First-principles data

GGA-PBE run on rhombohedral GaAlO3 (R-3) finished: a-axis length = 4.929 Å, unit-cell edge length c = 13.40 Å, mass per unit volume = 5.114 g/cm3, average nearest-neighbor distance ⟨dNN⟩ = 1.899 Å, minimum atomic pair distance r_min = 1.890 Å
GGA-PBEsol run on ferroelectric orthorhombic ZrO2 finished: a-axis length = 5.256 Å, unit cell dimension b = 5.050 Å, unit-cell edge length c = 5.070 Å; vs expt.: a = 5.26, b = 5.068, c = 5.077 Å (diffraction, on the paper's own axes)
GGA-PBE run on monoclinic HfSn3O8 (C2/m), point defect N_O (site 3 of 3), x_N = 4.17% finished: a-axis length = 9.705 Å, unit cell dimension b = 6.497 Å, unit-cell edge length c = 4.852 Å, mean dopant–neighbour distance over the 3 closest atoms = 2.138 Å, per-atom volume change ΔV/V0 = 0.631 %
GGA-PBEsol run on CsC8 (P6/mmm) finished: a-axis length = 4.954 Å, unit-cell edge length c = 5.892 Å, mass per unit volume = 3.036 g/cm3, average nearest-neighbor distance ⟨dNN⟩ = 1.635 Å, minimum atomic pair distance r_min = 1.429 Å
GGA-PBE run on AgLiTa2O6 (R3), Mg substituting for Li, 1 in 4 finished: a-axis length = 5.409 Å, unit-cell edge length c = 14.04 Å, mean dopant–neighbour distance over the 6 closest atoms = 2.181 Å, per-atom volume change ΔV/V0 = -0.224 %
GGA-PBE run on tetragonal WGeSi (I4mm) finished: a-axis length = 3.287 Å, unit-cell edge length c = 8.084 Å, mass per unit volume = 10.82 g/cm3, average nearest-neighbor distance ⟨dNN⟩ = 2.649 Å, minimum atomic pair distance r_min = 2.647 Å
PBE+D3(BJ) run on monoclinic ordered Hf0.75Zr0.25Se2 (P2/m) finished: a-axis length = 6.070 Å, unit cell dimension b = 7.441 Å, unit-cell edge length c = 6.445 Å
GGA-PBE run on trigonal ordered ZnS0.5Se0.5 (P3m1), point defect I_Se, 25% I-doped, under +1% (0001) epitaxial strain finished: a-axis length = 3.985 Å, unit-cell edge length c = 6.683 Å, mean dopant–neighbour distance over the 4 closest atoms = 2.827 Å, per-atom volume change ΔV/V0 = 3.712 %
GGA-PBEsol run on C14 Laves phase NbFe2 (P63/mmc) (remark: doubtful) finished: a-axis length = 4.700 Å, unit-cell edge length c = 7.732 Å; vs expt.: a = 4.82, c = 7.87 Å (MgZn2 type, inclusions in sintered Nd-Fe-B magnet)
GGA-PBEsol run on monoclinic Sc2S3 (C2/m), point defect Br_S (site 1 of 2), 1 out of 18 finished: a-axis length = 6.305 Å, unit cell dimension b = 10.94 Å, unit-cell edge length c = 6.293 Å, mean dopant–neighbour distance over the 4 closest atoms = 2.766 Å, per-atom volume change ΔV/V0 = 0.131 %
GGA-PBEsol run on willemite-II Si3N4, point defect Ga_Si, 1 out of 12 finished: a-axis length = 6.501 Å, mean dopant–neighbour distance over the 4 closest atoms = 1.900 Å, per-atom volume change ΔV/V0 = 2.082 %
GGA-PBEsol run on hexagonal MoN (P63/mmc) finished: a-axis length = 2.829 Å, unit-cell edge length c = 11.30 Å
GGA-PBEsol run on hexagonal ordered Hf0.5Zr0.5 (P-6m2) finished: a-axis length = 3.172 Å, unit-cell edge length c = 5.054 Å, mass per unit volume = 10.17 g/cm3, average nearest-neighbor distance ⟨dNN⟩ = 3.121 Å, minimum atomic pair distance r_min = 3.121 Å
GGA-PBEsol run on rhombohedral ordered In0.6Ga0.4Sb (R3m) finished: a-axis length = 4.499 Å, unit-cell edge length c = 55.15 Å
GGA-PBE run on trigonal HfSiC2 (P3m1), point defect Ga_Si (site 1 of 2), x_Ga = 25% finished: a-axis length = 3.363 Å, unit-cell edge length c = 11.07 Å, mean dopant–neighbour distance over the 4 closest atoms = 2.040 Å, per-atom volume change ΔV/V0 = 2.251 %
r²SCAN run on diamond-cubic Ge (Fd-3m), Ga substituting for Ge, 1 in 32 finished: a-axis length = 5.676 Å, mean dopant–neighbour distance over the 4 closest atoms = 2.435 Å, per-atom volume change ΔV/V0 = 0.036 %